DFT results

With DFT (LDA), we obtain for a (110) slab of Zn$_2$AuTi (F$\bar{4}$3m) (11.0 Å thin film) a theoretical band gap of 0.00 eV.

Calculations on neutral interstitial He in Ni$_2$Nb$_2$GeSi (P4mm) (24-atom cell, chemical potentials of the pure elements) with DFT-r2SCAN yield a defect formation energy of 4.06 eV.

With DFT-HSE06, we obtain for a Cl-on-N substitution (site 2 of 2) in Al$_8$C$_3$N$_4$ (R$\bar{3}$m) (on 1 of 12 sublattice sites) a substitution energy of 5.30 eV.

With optB88-vdW, we obtain for RbTeS$_2$ (P1) a volume of 33.1 Å³ per atom.

Calculations on a neutral B vacancy in LaZrNi8B2 (P6/mmm) (36-atom cell) with DFT-r2SCAN yield a density of states within about 0.4 eV of the Fermi level of 0.600 states/eV per atom.

Calculations on AgCo$_2$Ir (R$\bar{3}$m) with vdW-DF-cx (remark: doubtful: it includes the strain energy of another functional's geometry) yield an energy of formation of 0.19 eV per atom.

Calculations on a (001) film of ZrGe$_3$ (≈10 Å thick, Zr → Sc substitution at the outermost Zr sites) with HISS (remark: doubtful: this k-mesh is coarse for a metal) yield a work function of 4.43 eV.

Calculations on MnTi$_2$Se$_3$S$_3$ (Cm) with TASK yield a density of states within about 0.4 eV of the Fermi level of 0.185 states/eV per atom, a spin polarisation near the Fermi level of 70.12 % and a largest spin moment on one atom of 3.578 μB.

Calculations on a (110) slab of VGeO$_4$ (I4$_1$md) (8.9 Å thin film) with DFT-HSE06 yield a theoretical band gap of 2.25 eV.

Calculations on Ta$_2$Se (P4/nmm) with vdW-DF-cx yield a theoretical band gap of 0.00 eV. In experiments on it, the band gap is 0 eV (a metal, no gap).

With DFT-r2SCAN, we obtain for a (010) slab of Sn$_4$Au$_2$PdCo (C2/m) (4.1 Å thin film) a surface energy of 0.84 J/m².

With SG4, we obtain for a (110) slab of AlCuRhSc (F$\bar{4}$3m) (8.7 Å thin film) (remark: doubtful: it includes the strain energy of another functional's geometry) a surface energy of 1.58 J/m².

With vdW-DF-cx, we obtain for a (11$\bar{2}$0) slab of Al$_6$CuAgNi$_2$ (P3m1) (8.2 Å thin film) (remark: doubtful: it includes the strain energy of another functional's geometry) a surface energy of 1.49 J/m².

Calculations on Rh2PdCu9 (P4/mmm) with DFT-HSE06 yield a density of states within about 0.4 eV of the Fermi level of 0.430 states/eV per atom.

With SCAN+rVV10, we obtain for Rh$_2$Cr (P6$_3$/mmc) a density of states within about 0.2 eV of the Fermi level of 0.733 states/eV per atom.

Calculations on a Sb-on-Si substitution in Si$_2$SSe$_3$ (Cm) (doped with 12.5% antimony) with HSE06+D3(BJ) (remark: doubtful: the k-mesh, or the interpolation on it, may be too coarse) yield a net spin moment of the cell of 0.000 μB and a largest spin moment on one atom of 0.000 μB.

With DFT-PBEsol, we obtain for Pt (P6$_3$/mmc) a density of states within about 0.4 eV of the Fermi level of 1.537 states/eV per atom.

Calculations on a (110) slab of Ca$_2$NH (Fd$\bar{3}$m) (8.8 Å thin film) with DFT-HSE06 yield a surface energy of 1.29 J/m².

With DFT-r2SCAN, we obtain for IrRh2Co2Ni3 (Fmmm) a net moment of 1.10 μB per atom.

Calculations on a (10$\bar{1}$0) slab of Rh$_2$RuZr$_3$ (P$\bar{3}$m1) (4.0 Å thin film) with DFT (LDA) yield a density of states within about 0.2 eV of the Fermi level of 0.892 states/eV per atom.

With vdW-DF3-opt1, we obtain for O substituting for N in Ti4SiN2 (Cmcm) (1 in 12) a density of states within about 0.4 eV of the Fermi level of 0.532 states/eV per atom.

Calculations on the (11-20) surface of KHS (R3m) (4.9 Å film) with DFT-HSE06 yield a distance between the film's outermost nuclei of 3.798 Å and a shortest distance between two atoms of 1.344 Å.

With DFT (LDA), we obtain for a (11$\bar{2}$0) slab of PtRh$_2$Ir (R$\bar{3}$m) (12.2 Å thin film) a work function of 4.89 eV.

With DFT-HSE06, we obtain for the neutral Rb self-interstitial in NiRb$_2$Br$_4$Cl$_2$ (I4/mmm) (36-atom host supercell) (remark: doubtful: a missing or small moment may come from starting with too little spin, or none) a theoretical widest gap near the Fermi level of 0.414 eV and a theoretical gap between filled and empty levels of 0.000 eV.